First-principles data

1. ZnNiGaO4 [C2/c]: r²SCAN+U volume 10.1 Å³ per atom
2. ZnMnSi2O6 [C2/c]: r²SCAN+U volume 11.5 Å³ per atom
3. CeNiGe [P63/mmc]: r²SCAN volume 19.2 Å³ per atom; vs experiment: CeNiGe (Pnma): volume = 18.83 Å³/atom (diffraction)
4. LiNdGeO4 [Pbcn]: r²SCAN volume 11.8 Å³ per atom; vs experiment: volume = 11.72 Å³/atom (diffraction)
5. CuZrTiO5 [P212121]: r²SCAN volume 11.1 Å³ per atom; vs experiment: volume = 11.01 Å³/atom (295 K, diffraction)
6. Mg3CrN4 [Pmn21]: r²SCAN volume 12.0 Å³ per atom
7. URh2B2C [I4/mmm]: r²SCAN volume 12.3 Å³ per atom
8. CaFe2O4-type BaHo2O4: r²SCAN volume 15.3 Å³ per atom
9. La3Si2O8Cl [C2/c]: r²SCAN volume 14.9 Å³ per atom; vs experiment: volume = 14.80 Å³/atom (diffraction)
10. Tl2SnCl6 [Fm-3m]: r²SCAN+rVV10 volume 26.7 Å³ per atom; vs experiment: volume = 27.53 Å³/atom (diffraction)
11. MgZnMnO4 [Imma]: r²SCAN+U volume 10.2 Å³ per atom
12. Na2TiGeO5 [P4/nmm]: r²SCAN volume 12.6 Å³ per atom; vs experiment: volume = 12.71 Å³/atom (diffraction)
13. Rb5NpO5 [C2/m]: r²SCAN+rVV10 volume 27.0 Å³ per atom
14. CdCl2-type CoCl2 [R-3m]: r²SCAN+U+rVV10 volume 20.9 Å³ per atom; vs experiment: volume = 21.09 Å³/atom (diffraction)
15. Al2MoF9 [P-3m1]: r²SCAN+U volume 13.4 Å³ per atom
16. YSbF8 [P21/m]: r²SCAN volume 13.5 Å³ per atom